1. Si2GeP4 in P21/m: r2SCAN formation energy 0.1 eV/atom
2. ordered GaP0.5As0.5 in Pmn21: LDA (remark: doubtful) mean electron effective mass 0.07 m_e
3. HfCl4 in P2/c: r2SCAN+D3(BJ) volume 27 Å³/atom; vs experimental value: volume = 27.35 Å³/atom (diffraction)
4. PbSn6Si3 in Cm: SevenNet-0 (machine-learned potential) lowest optical phonon at the zone centre (negative if imaginary) 37.90 cm⁻¹
5. ordered Mg0.25Cd0.375Hg0.375Te in P222: r2SCAN computed band gap 0.9 eV
6. ordered NiGe0.125Si0.875 in Pm, +3.6% [001] uniaxial strain: PBE density of states within about 0.4 eV of the Fermi level 0.326 states/eV per atom, uniaxial stress, positive in tension 3.260 GPa
7. ordered PdNi3Ge0.5Si1.5 in Pm: PBEsol density 8.496 g/cm³, mean distance to the nearest neighbour 2.315 Å, lattice constant a 5.278 Å, lattice constant b 3.732 Å, lattice constant c 7.163 Å, β of the conventional cell 90.57 °
8. iron(II) iodide in P-3m1, ε_biax = -3% in the (0001) plane: rev-vdW-DF2 strain normal to the (0001) plane 1.808 %
9. Cd3HgS2Se2 in Pmm2, -1.5% biaxial strain in the (100) plane: B3LYP computed band gap 1.6 eV
10. ordered Sn0.125Si0.875 in P-43m: PBE Poisson's ratio (Hill average) 0.222, Vickers hardness (empirical estimate) 8.112 GPa, longitudinal speed of sound in a polycrystal 7.121 km/s, transverse speed of sound in a polycrystal 4.258 km/s, elastic Debye temperature 500.0 K
11. ordered Ge0.5Si0.5O2 in Pc, ε_biax = -1.5% in the (001) plane: CHGNet 0.3.0 (machine-learned potential) volume 15 Å³/atom
12. Ir4InCuO8 in F-43m: LDA (remark: doubtful: it includes the strain energy of another functional's geometry) formation energy -0.9 eV/atom